First-principles data

r2SCAN predicts that InGaTe2 (P3m1) (remark: doubtful: it includes the strain energy of another functional's geometry) has a ΔEf of -0.44 eV atom⁻¹.
LDA gives Ti4ZrFe5 (P4/mmm) a lowest optical phonon frequency at Γ (imaginary shown as negative) of 63.89 1/cm.
OFR2 gives TaNiGe (Pnma, no. 62) a density of states within about 0.4 eV of the Fermi energy of 0.546 states/eV per atom.
PBEsol gives Na3NbS2Se2 (Cmm2) an elastic-constant Debye temperature TD of 129.2 K.
Experimentally, AsS (P21/c) has a volume of 24.99 Å³/atom (293 K, diffraction). SevenNet-l3i5+D3(BJ) (machine-learned potential) predicts that AsS (P-3m1) has a V/N of 19.7 Å^3/atom.
r²SCAN+rVV10 gives Nb5MoSn2 (P-4m2, no. 115) (biaxially strained by -3% in the (001) plane) a density of states within about 0.2 eV of the Fermi energy of 0.786 states/eV per atom.
r2SCAN gives Al4SnGeTe2 (I-4) (+1.2% uniaxial strain along [110]) a V/N of 28.7 Å^3/atom.
HSE06 gives HfZrS3Te (P3m1, no. 156) a density of states within about 0.2 eV of the Fermi energy of 0.174 states/eV per atom.
HSE06 predicts that kesterite Cu2ZnGeTe4 (+1.5% uniaxial deformation along [001], cell otherwise fixed) has a theoretical band gap of 0.53 eV.
r2SCAN predicts that La3Pd2Ge4 (C2/m, no. 12) (under uniaxial strain of +0.5% in the [010] direction) has a V/N of 23.3 Å^3/atom.
EAM (force field) predicts that TiCoCu (I4mm, no. 107) (remark: doubtful: it relaxed to a cell whose proportions differ from the given one's by over 8%) has a lowest optical phonon frequency at Γ (imaginary shown as negative) of 213.5 1/cm.
HSE06 predicts that KCrS2O8 (P-3, no. 147) has a theoretical band gap of 5.10 eV.
PET-MAD-S 1.6 (machine-learned potential) predicts that Ca3PdGa3Sn2 (P-62m) has a K0 of 56 GPa.
vdW-DF2 predicts that Nb8Cd (I4/mmm, no. 139) has a V/N of 19.6 Å^3/atom.
GW (G0W0 from PBE) gives C26H28N4O2 (P21/c, no. 14) (under 1 GPa pressure) a theoretical direct band gap of 3.413 eV.
r2SCAN predicts that AgAlGeSe4 (I-4, no. 82) has an elastic constant C33 of 52.04 GPa, an elastic constant C44 of 27.36 GPa, a Poisson's ratio from the Hill-averaged bulk and shear moduli of 0.281, an isotropic aggregate VP of 3.541 km/s, a speed of sound (shear waves, polycrystal) of 1.953 km/s and an elastic-constant Debye temperature TD of 220.4 K.
rev-vdW-DF2 gives Re2MoTe6 (P-6m2) a ΔEf of 0.08 eV atom⁻¹.
HSE06 predicts that BeSnPSb (Cc, no. 9) has a theoretical band gap of 0.65 eV.
PBEsol gives SrCoSn2Ge (I4mm) a lowest optical phonon frequency at Γ (imaginary shown as negative) of 77.58 1/cm.
HSE06 gives CdTiGa2 (P4/mmm, no. 123) a ΔEf of -0.24 eV atom⁻¹.
HSE06 predicts that Ba2TlVO6 (R-3) (remark: doubtful) has a lowest optical phonon frequency at Γ (imaginary shown as negative) of 50.13 1/cm.
PET-OMat-S (machine-learned potential) gives Ni3As2Te2 (C2/m, no. 12) a V/N of 17.9 Å^3/atom.
r2SCAN gives V2RhPt (Cmmm, no. 65) a speed of sound (shear waves, polycrystal) of 3.255 km/s and an elastic-constant Debye temperature TD of 451.4 K.
HSE06 gives Y2Au4In3 (P-3m1, no. 164) a theoretical band gap of 0.00 eV.